Computed values

In the lab, MgO2 (Pa-3) shows an optical gap of 4.41 eV (nanostructure, UV-Vis absorption). HSE06 gives cubic MgO2 a theoretical widest DOS gap near the Fermi level EF of 6.561 eV and a theoretical ε(lowest unoccupied) − ε(highest occupied) of 6.561 eV.
Experiment gives undoped CdSnP2 (chalcopyrite, I-42d) a band gap of 1.17 eV. HSE06 gives arsenic at the tin position (As_Sn) in chalcopyrite CdSnP2 (on 1 of 8 sublattice sites) a theoretical widest DOS gap near the Fermi level EF of 0.657 eV and a theoretical ε(lowest unoccupied) − ε(highest occupied) of 0.000 eV.
OFR2 gives aluminum at the lead position (Al_Pb) (next to 6 Te) in Pb7S2Te5 (P-1) (on 1 of 14 sublattice sites) a theoretical widest DOS gap near the Fermi level EF of 0.676 eV and a theoretical ε(lowest unoccupied) − ε(highest occupied) of 0.000 eV.
When undoped CdS (hexagonal, P63mc) is measured, the band gap is 2.42 eV. HISS predicts that calcium at the cadmium position (Ca_Cd) in B1 CdS (on 1 of 16 sublattice sites) has a theoretical widest DOS gap near the Fermi level EF of 1.655 eV and a theoretical ε(lowest unoccupied) − ε(highest occupied) of 1.655 eV.
In the lab, undoped Li2O (Fm-3m) shows a band gap of 8.0 eV (single crystal). HSE06 gives rhenium at the lithium position (Re_Li) in α-Li2O (2.5% Re doping) a theoretical widest DOS gap near the Fermi level EF of 1.853 eV, a theoretical ε(lowest unoccupied) − ε(highest occupied) of 1.853 eV, a total spin magnetic moment of the cell of 2 μB and a maximum atom-resolved spin moment of 0.985 μB.
PBE0 gives a neutral Re interstitial in Rb2ReBr6 (Fm-3m) (36-atom cell) (remark: not the ground state) a theoretical widest DOS gap near the Fermi level EF of 1.700 eV, a theoretical ε(lowest unoccupied) − ε(highest occupied) of 1.543 eV, a total spin magnetic moment of the cell of 9 μB and a maximum atom-resolved spin moment of 2.255 μB.
When undoped Ag2CdGeS4 (orthorhombic, Pna2_1, Pna21) is measured, the band gap is 2.32 eV. HSE06 gives tin at the germanium position (Sn_Ge) in Ag2CdGeS4 (Pmn21) (on 1 of 4 sublattice sites) a theoretical widest DOS gap near the Fermi level EF of 1.685 eV and a theoretical ε(lowest unoccupied) − ε(highest occupied) of 1.685 eV.
LDA predicts that neutral antisite scandium on the gallium sublattice (Sc_Ga) in Sc2Ga2AlN5 (C2/m) (30 atoms/cell) has a theoretical widest DOS gap near the Fermi level EF of 1.243 eV and a theoretical ε(lowest unoccupied) − ε(highest occupied) of 1.243 eV.
r2SCAN gives neutral antisite nitrogen on the sulfur sublattice (N_S) in PbC2N2S2 (C2/c) (28 atoms/cell) a theoretical widest DOS gap near the Fermi level EF of 2.072 eV and a theoretical ε(lowest unoccupied) − ε(highest occupied) of 0.833 eV.
r2SCAN+rVV10 gives gallium at the zirconium position (Ga_Zr) in Hf2Zr2VS10 (C2/m) (on 1 of 4 sublattice sites) a theoretical widest DOS gap near the Fermi level EF of 0.551 eV and a theoretical ε(lowest unoccupied) − ε(highest occupied) of 0.551 eV.
r2SCAN predicts that a neutral chlorine-site vacancy (V_Cl) in ordered InCl0.25I0.75 (Cmmm) (32 atoms/cell) (remark: doubtful: the cell's symmetry or starting geometry may have kept it from a lower structure) has a theoretical widest DOS gap near the Fermi level EF of 1.203 eV and a theoretical ε(lowest unoccupied) − ε(highest occupied) of 0.000 eV.
HSE06 gives In8PCAs6 (Amm2) (middle pair) a theoretical widest DOS gap near the Fermi level EF of 0.449 eV and a theoretical ε(lowest unoccupied) − ε(highest occupied) of 0.000 eV.
HSE06+D3(BJ) gives Pb substituting for Ga (site 4 of 4) in Ga4SeS3 (P-6m2) (1 in 24) (remark: doubtful) a theoretical widest DOS gap near the Fermi level EF of 0.419 eV.
GW (G0W0 from r2SCAN) gives HgB2SnO6 (R-3) a theoretical widest DOS gap near the Fermi level EF of 3.767 eV and a theoretical ε(lowest unoccupied) − ε(highest occupied) of 3.767 eV.
HSE06 gives SrCu2B2O6 (I4/mcm) (remark: not the ground state) a theoretical widest DOS gap near the Fermi level EF of 3.341 eV, a theoretical ε(lowest unoccupied) − ε(highest occupied) of 3.341 eV and a maximum atom-resolved spin moment of 0.734 μB.
HSE06 gives lead at the silicon position (Pb_Si) in wurtzite-derived ZnSiN2 (on 1 of 8 sublattice sites) a theoretical widest DOS gap near the Fermi level EF of 3.688 eV and a theoretical ε(lowest unoccupied) − ε(highest occupied) of 3.688 eV.
r2SCAN+D3(BJ) predicts that a neutral Ti vacancy in Ba3Ti2SnO9 (Cmm2) (30-atom cell) has a theoretical widest DOS gap near the Fermi level EF of 2.396 eV and a theoretical ε(lowest unoccupied) − ε(highest occupied) of 0.292 eV.
HSE06 predicts that calcium at the scandium position (Ca_Sc) in RbKSc2S4 (P-6m2) (on 1 of 8 sublattice sites) has a theoretical widest DOS gap near the Fermi level EF of 2.825 eV and a theoretical ε(lowest unoccupied) − ε(highest occupied) of 0.000 eV.
RS-DDH gives a neutral chlorine self-interstitial (Cl_i) in Cs2IrOCl5 (Cmcm) (36 atoms/cell) (remark: doubtful) a theoretical widest DOS gap near the Fermi level EF of 2.958 eV.
HSE06 gives lead at the barium position (Pb_Ba) in Ba2Sc2O5 (Pbam) (on 1 of 8 sublattice sites) a theoretical widest DOS gap near the Fermi level EF of 3.938 eV and a theoretical ε(lowest unoccupied) − ε(highest occupied) of 3.938 eV.
In the lab, La2MoO6 (I41/acd) shows an optical gap of 3.65 eV (at an unstated temperature, by reflection spectroscopy, on a powder). PBEsol predicts that sulfur at the oxygen position (S_O) (4-fold site) in La2MoO6 (I41/acd) (on 1 of 24 sublattice sites) has a theoretical widest DOS gap near the Fermi level EF of 1.411 eV and a theoretical ε(lowest unoccupied) − ε(highest occupied) of 1.411 eV.
GW (G0W0 from HSE06) gives Zr substituting for Ti in NiCr2TiO6 (R3) (1 in 4) a theoretical widest DOS gap near the Fermi level EF of 4.253 eV and a theoretical ε(lowest unoccupied) − ε(highest occupied) of 4.253 eV.
r2SCAN+rVV10 gives a neutral Li-on-Ta antisite in LiTaCoAl (F-43m) (32-atom cell) a theoretical widest DOS gap near the Fermi level EF of 0.705 eV and a theoretical ε(lowest unoccupied) − ε(highest occupied) of 0.000 eV.
HSE06 predicts that Zn8SeTe7 (P3m1) has a theoretical widest DOS gap near the Fermi level EF of 1.646 eV and a theoretical ε(lowest unoccupied) − ε(highest occupied) of 1.646 eV.
HSE06 gives a neutral Cs vacancy in Cs2CaSe2 (C2/c) (30-atom cell) a theoretical widest DOS gap near the Fermi level EF of 3.151 eV and a theoretical ε(lowest unoccupied) − ε(highest occupied) of 0.000 eV.
HSE06 predicts that a neutral gold-site vacancy (V_Au) in a sheet of AuCoF6 (32 atoms/cell) has a theoretical widest DOS gap near the Fermi level EF of 2.361 eV, a theoretical ε(lowest unoccupied) − ε(highest occupied) of 0.000 eV, a total spin magnetic moment of the cell of 13 μB and a maximum atom-resolved spin moment of 2.679 μB.
In experiments on undoped ZnTa2O6 (Pbcn), the band gap is 4.36 eV. DD-PBE0+SOC predicts that sulfur at the oxygen position (S_O) (site 1 of 2) in trirutile ZnTa2O6 (8.33% S doping) has a theoretical widest DOS gap near the Fermi level EF of 3.856 eV and a theoretical ε(lowest unoccupied) − ε(highest occupied) of 3.856 eV.
r2SCAN+D3(BJ)-ATM predicts that Ca2VN3 (Cmc21) has a theoretical widest DOS gap near the Fermi level EF of 2.147 eV and a theoretical ε(lowest unoccupied) − ε(highest occupied) of 2.147 eV.
HSE06 predicts that La2Zr2O7 (Fd-3m) has a theoretical widest DOS gap near the Fermi level EF of 5.621 eV and a theoretical ε(lowest unoccupied) − ε(highest occupied) of 5.621 eV.
r2SCAN gives O substituting for F (3-fold site) in Na2ThF6 (P321) (1 in 18) (remark: doubtful) a theoretical widest DOS gap near the Fermi level EF of 3.677 eV.
HSE06 gives a neutral S vacancy (site 3 of 3) in MgPb4S5 (Immm) (30-atom cell) a theoretical widest DOS gap near the Fermi level EF of 0.950 eV and a theoretical ε(lowest unoccupied) − ε(highest occupied) of 0.950 eV.
HSE06 predicts that a neutral fluorine-site vacancy (V_F) (4-fold site) in AgNi2GaF8 (Cmmm) (24 atoms/cell) has a theoretical widest DOS gap near the Fermi level EF of 1.688 eV, a theoretical ε(lowest unoccupied) − ε(highest occupied) of 1.688 eV, a total spin magnetic moment of the cell of 7 μB and a maximum atom-resolved spin moment of 1.804 μB.